Compound & Symmetry & Theory & Remark & Result & experiment \\
\hline
BaIn2ThCl8 & No. 47 & r²SCAN+rVV10 & - & quadrupole coupling size (In) 53.0 MHz; highest NQR line (In) 8.80 MHz; field gradient Vzz (Th) -15.5 ×10²¹ V/m²; field gradient's asymmetry (Th) 0.85; quadrupole coupling size (Th) 1165 MHz; highest NQR line (Th) 316 MHz & - \\
CsUVO6 & P21/c & HSE06 & - & calculated least direct gap 3.91 eV; calculated band gap with spin-orbit coupling 3.65 eV; calculated least direct gap with spin-orbit coupling 3.65 eV & - \\
Ca2Rh3CuGe4 & No. 115 & r2SCAN & metallic, and in good metals electrons carry most of the heat & bulk over shear modulus 4.67; longitudinal sound speed 4.62 km/s; transverse sound speed 1.89 km/s; mean sound speed 2.14 km/s; Debye temperature 243 K; minimum lattice thermal conductivity 0.68 W/(m K) & - \\
stannite-type copper cobalt tin sulfide & - & r2SCAN & - & mean Bader charge (Cu) 0.55 e; mean Bader charge (Co) 0.89 e; mean Bader charge (Sn) 1.50 e; mean Bader charge (S) -0.87 e & - \\
La2Co15Al2 & R-3m & r2SCAN & - & states at the Fermi level 0.66 per eV per atom & - \\
Ca2GaN & No. 63 & r2SCAN & - & interband ε2 (0.5 eV) 23; interband ε2 (0.75 eV) 31; interband ε2 (1 eV) 9.7; interband ε2 (1.25 eV) 5.9; interband ε2 (1.5 eV) 7.5; interband ε2 (2 eV) 13 & - \\
Li5NpN4 & No. 71 & r²SCAN with spin–orbit coupling & - & valence spin splitting 0.00 meV; valence spin splitting coefficient α 0.00 eV Å; conduction spin splitting 0.00 meV; conduction spin splitting coefficient α 0.00 eV Å & - \\
Ti3IrTe6 & No. 148 & r2SCAN & - & states at the Fermi level per eV per atom of its element (Ir 5d) 0.63; states at the Fermi level per eV per atom of its element (Ti 3d) 1.10; states at the Fermi level per eV per atom of its element (Te 5s) 0.019; states at the Fermi level per eV per atom of its element (Te 5p) 0.17 & - \\
FrZnCmSe3 & Cmcm & r²SCAN+rVV10 & - & field gradient Vzz (Fr) 13.3 ×10²¹ V/m²; field gradient's asymmetry (Fr) 0.58; field gradient Vzz (Zn) -4.14 ×10²¹ V/m²; field gradient's asymmetry (Zn) 0.15; quadrupole coupling size (Zn) 12.2 MHz; highest NQR line (Zn) 3.65 MHz & - \\
NiMn2O4 (nickel manganite) & No. 43 & r²SCAN+U & - & net moment 0.0 μB per atom & NiMn2O4 (phase not stated): saturation moment per atom = 0.25 μB (4.2 K, cation distribution parameter y = 0.93) \\
RhSn & No. 194 & r2SCAN & metallic, and in good metals electrons carry most of the heat & bulk over shear modulus 3.12; longitudinal sound speed 4.67 km/s; transverse sound speed 2.21 km/s; mean sound speed 2.49 km/s; Debye temperature 277 K; minimum lattice thermal conductivity 0.71 W/(m K) & - \\
KCuTiTeSe2 & No. 63 & r²SCAN+rVV10 & - & states at Fermi level with spin-orbit coupling 0.13 per eV per atom & - \\
Ba2Pd5Sb4 & No. 69 & r²SCAN+rVV10 & - & interband ε2 (3 eV) 8.6; interband ε2 (5 eV) 7.5 & - \\
Y3InAl3 & C2/m & r2SCAN & - & volume 24 Å³ per atom & - \\
Ba2ZnSn7 & No. 115 & r2SCAN & - & states at the Fermi level 0.39 per eV per atom & - \\
ScMg4Pd15 & No. 123 & r2SCAN & - & unscreened plasma energy of free electrons 4.86 eV; least unscreened plasma energy over polarisations 4.49 eV; plasmonic quality −ε1/ε2 at 633 nm 0.04; sunlight absorbed by an opaque piece 36 %; daylight through a 10 nm film 23 %; width of hyperbolic range 0.00 eV & - \\
HfFe2Al10 & No. 63 & r2SCAN & - & shear modulus 79.2 GPa; Young's modulus 197 GPa; Poisson ratio 0.24; density 4.87 g/cm³; hydrostatic bulk modulus 129 GPa; universal anisotropy index 0.09 & - \\
SnF4 (tin(IV) fluoride) & No. 14 & r²SCAN+rVV10 & - & volume 13 Å³ per atom & SnF4 (I4/mmm): volume = 13.01 Å³/atom (diffraction) \\
La5Si3C & No. 193 & r2SCAN & - & plasma frequency 1.46 eV; rms Fermi velocity 1.44 ×10⁵ m/s; resistivity times mean free path 37.0 ×10⁻¹⁶ Ω m²; lowest plasma frequency 1.10 eV; highest plasma frequency 2.00 eV; resistivity times mean free path along best axis 20.1 ×10⁻¹⁶ Ω m² & - \\
CuAg8Zn2 & No. 12 & r2SCAN & - & states at the Fermi level 0.27 per eV per atom & - \\
Ta2Mn & Cmcm & r2SCAN & - & volume 15 Å³ per atom & - \\
C9H7FN2O & P212121 & r²SCAN+rVV10 & - & field gradient Vzz (O) 14.0 ×10²¹ V/m²; field gradient's asymmetry (O) 0.66; quadrupole coupling size (O) 8.69 MHz; highest NQR line (O) 2.43 MHz; field gradient Vzz (F) 26.9 ×10²¹ V/m²; field gradient's asymmetry (F) 0.17 & - \\
RbPb2PuO6 & No. 146 & r2SCAN & - & electron density of states mass 23 m_e; effective density of conduction states at 300 K 2.7e+21 per cm³; distance to the next conduction band of its spin 0.01 eV; hole mass 2.3 m_e; hole density of states mass 2.6 m_e; effective density of valence states at 300 K 1.1e+20 per cm³ & - \\
ScAlIrO6 & No. 163 & r2SCAN & - & Curie Weiss temperature -472 K & - \\
C16H13N3S & No. 2 & r²SCAN+rVV10 & - & nearest neighbours (H–N) 1.01 Å; nearest neighbours (C–H) 1.08 Å; nearest neighbours (C–N) 1.16 Å; nearest neighbours (C–C) 1.39 Å; nearest neighbours (C–S) 1.76 Å & - \\
SrPtSn & No. 12 & r2SCAN & - & unscreened plasma energy of free electrons 3.64 eV; least unscreened plasma energy over polarisations 2.37 eV; lowest plasmon 11.54 eV; plasmonic quality −ε1/ε2 at 633 nm 0.26; sunlight absorbed by an opaque piece 47 %; daylight through a 10 nm film 38 % & - \\
Nb3V8Au & No. 156 & r2SCAN & - & elastic constant (C11) 280 GPa; elastic constant (C12) 136 GPa; elastic constant (C13) 128 GPa; elastic constant (C33) 259 GPa; elastic constant (C44) 57.7 GPa; elastic constant (C14) -0.2 GPa & - \\
TaCu2Zn & No. 99 & r2SCAN & - & states at the Fermi level per eV per atom of its element (Ta 5d) 1.08; states at the Fermi level per eV per atom of its element (Cu 3d) 0.13; states at the Fermi level per eV per atom of its element (Zn 3d) 0.019 & - \\
SrMg2FeH8 & No. 164 & r2SCAN & - & bulk over shear modulus 1.19; longitudinal sound speed 6.44 km/s; transverse sound speed 4.05 km/s; mean sound speed 4.46 km/s; Debye temperature 629 K; minimum lattice thermal conductivity 1.8 W/(m K) & - \\
La2AgIn & No. 123 & r2SCAN & - & interband ε2 (3 eV) 8.9; interband ε2 (5 eV) 5.3 & - \\
NdErSe3 & No. 63 & r²SCAN+rVV10 & - & distance to the next valence band 0.26 eV & - \\
TlUO3 & No. 221 & r²SCAN+U & - & mean Bader basin volume (Tl) 25.0 Å³; mean Bader basin volume (U) 15.1 Å³; mean Bader basin volume (O) 13.7 Å³ & - \\